First-principles data

orthorhombic Ba$_3$Gd$_2$P$_4$S$_{16}$ (Pbcn) was studied in r²SCAN+D4, where its lattice constant a equals 19.175 Å, its lattice constant b equals 10.295 Å and its lattice constant c equals 12.684 Å. As measured, Ba3Gd2P4S16 (Pbcn) has a = 19.127, b = 10.28, c = 12.648 Å (293 K, diffraction, on the paper's own axes). hexagonal perovskite Ba$_3$MgSb$_2$O$_9$ was studied in HSE06, where its lattice constant a equals 5.852 Å and its lattice constant c equals 14.452 Å. In experiments on it, a = 5.844, c = 14.409 Å (diffraction). Within revPBE, rock-salt AgF (Fm-3m) is found to have a lattice constant a of 5.126 Å. Measurements on it find a = 4.93 Å (NaCl type). cubic SiB$_6$ (Pm$\bar{3}$m) was studied in revPBE, where its lattice constant a equals 4.152 Å. Experiment gives SiB6 (Pm-3m) a = 4.13 Å (diffraction). hexagonal La$_2$O$_2$S was studied in r2SCAN, where its lattice constant a equals 4.068 Å and its lattice constant c equals 6.973 Å. Measurements on it find a = 4.051, c = 6.943 Å (hexagonal). Within r²SCAN0, Na2O2 (P-62m) is found to have a lattice constant a of 6.106 Å and a lattice constant c of 4.407 Å. In the lab, it shows a = 6.22, c = 4.47 Å (diffraction). Ba2CoWO6 (Fm-3m) was studied in LDA, where its lattice constant a equals 7.928 Å. When it is measured, a = 8.103 Å (diffraction). CsCl-type CsBr (Pm$\bar{3}$m) was studied in r²SCANh, where its lattice constant a equals 4.319 Å. Measurements on it find a = 4.28 Å (CsCl type).